{"compound": "Al5As2P2Sb", "space_group": "Imm2, no. 44", "method": "DFT (PBEsol)", "calculated minimum direct energy gap [eV]": 0.948}
{"compound": "B2Co2La", "space_group": "I4/mmm, no. 139", "method": "MACE-MPA-0 (machine-learned potential)", "average volume per atom [Å³ per atom]": 13}
{"compound": "NbSi8W3", "space_group": "P4/mmm, no. 123", "method": "DFT (PBEsol)", "lowest zone-center optical phonon frequency (negative if imaginary) [cm⁻¹]": 92.23, "ab-plane electron-phonon resistivity at 300 K [μΩ cm]": 15.92, "phonon-induced electrical resistivity in the c direction at 300 K [μΩ cm]": 33.23, "total EPC strength λ": 0.184, "electron mean free path at 300 K [nm]": 17.31}
{"compound": "GeHfO7SiSn", "space_group": "P1, no. 1", "system": "-3.6% uniaxial strain along [001]", "method": "sX-LDA", "calculated minimum direct energy gap [eV]": 3.857}
{"compound": "O4SbSc", "space_group": "Cmmm, no. 65", "system": "-3% biaxial strain in the (010) plane", "method": "MACE-MPA-0 (machine-learned potential)", "total energy per atom referenced to zero strain [meV atom⁻¹]": 38.60, "mean in-plane stress (negative in compression) [GPa]": -18.14}
{"compound": "L12 GeNi3", "method": "WC", "density of states within about 0.2 eV of the Fermi energy [states/eV per atom]": 0.592, "Fermi-surface average of vF [10⁵ m/s]": 1.444}
{"compound": "GaPd2Zr", "space_group": "Fm-3m, no. 225", "method": "HSE06 hybrid DFT", "density of states within about 0.2 eV of the Fermi energy [states/eV per atom]": 0.495, "Fermi-surface average of vF [10⁵ m/s]": 5.349}
{"compound": "CoGaNi2", "space_group": "P4/mmm, no. 123", "system": "-2% uniaxial strain along [001]", "method": "rVV10", "magnetic moment per atom [Bohr magnetons per atom]": 0.5}
{"compound": "FrRb2Ag3P2", "space_group": "R-3m", "method": "DFT (PBEsol)", "remark": "doubtful", "static dielectric constant ε0": 13}
{"compound": "BaMgPd2Zn2", "space_group": "P-3m1", "system": "+1% biaxial strain in the (11-20) plane", "method": "r2SCAN meta-GGA", "strain component in the direction normal to (11-20) [%]": -1.017}
{"compound": "MgO4SiZn", "space_group": "Imma, no. 74", "method": "DFT (PBEsol)", "ΔHf [eV/atom]": -2.4}
{"compound": "BaSr2CaO4", "space_group": "P4/mmm", "method": "rigid-ion Morse (force field)", "average volume per atom [Å³ per atom]": 17}
{"compound": "AlLiS4Sn", "space_group": "I-4, no. 82", "method": "r2SCAN meta-GGA", "remark": "doubtful", "hole effective mass mh* harmonically averaged over directions [m0]": 1.737}
{"compound": "RbKZnO2", "space_group": "I4mm", "method": "HSE06 hybrid DFT", "cell length a [Å]": 4.059, "lattice constant c [Å]": 13.45, "volumetric mass density [g/cm³]": 3.327, "average nearest-neighbor distance [Å]": 2.145}
{"compound": "cinnabar (HgS)", "space_group": "P3221, no. 154", "method": "rVV10", "average volume per atom [Å³ per atom]": 25, "lab value": "volume 23.55 Å³/atom (diffraction)"}
{"compound": "AlGe2Sb", "space_group": "I-42d, no. 122", "system": "on the lattice of GaGe2Sb", "method": "r2SCAN meta-GGA", "remark": "without LO-TO splitting", "highest-frequency Γ mode without LO–TO splitting [cm⁻¹]": 375}
{"compound": "BaSeBr", "space_group": "Immm", "method": "DFT (PBEsol)", "calculated Eg [eV]": 1.5}
{"compound": "Cs3AgF4", "space_group": "Immm", "method": "DFT (PBEsol)", "average volume per atom [Å³ per atom]": 24}
{"compound": "AlCoRu", "space_group": "Cmcm, no. 63", "system": "+1.6% biaxial strain in the (001) plane, other dimensions held", "method": "HSE12", "calculated Eg [eV]": 0.0}
{"compound": "HgPSb", "space_group": "Cm, no. 8", "system": "-1.6% uniaxial strain along [010]", "method": "rVV10", "density of states within about 0.2 eV of the Fermi energy [states/eV per atom]": 0.115, "total energy per atom referenced to zero strain [meV atom⁻¹]": 0.942, "σ (uniaxial, tension positive) [GPa]": -0.749}
{"compound": "PdPrSn", "space_group": "P-62m, no. 189", "method": "r2SCAN meta-GGA", "density of states within about 0.2 eV of the Fermi energy [states/eV per atom]": 0.963, "spin polarization near the Fermi level [%]": 73.36, "largest atomic spin magnetic moment [μ_B]": 2.147}
{"compound": "Ba2O6SnZr", "space_group": "Fm-3m, no. 225", "system": "at 4.5 GPa", "method": "HSE06 hybrid DFT", "calculated minimum direct energy gap [eV]": 6.259, "lab value": "BaZr0.5Sn0.5O3 (alloy, Pm-3m) at ambient pressure: band gap 4.2 eV (UV-vis diffuse reflectance at room temperature)"}
{"compound": "La3Ga2", "space_group": "I4/mmm", "method": "DFT-LDA", "average volume per atom [Å³ per atom]": 27}
{"compound": "PSn", "space_group": "C2/m, no. 12", "method": "rVV10", "remark": "without LO-TO splitting", "highest-frequency Γ mode without LO–TO splitting [cm⁻¹]": 294}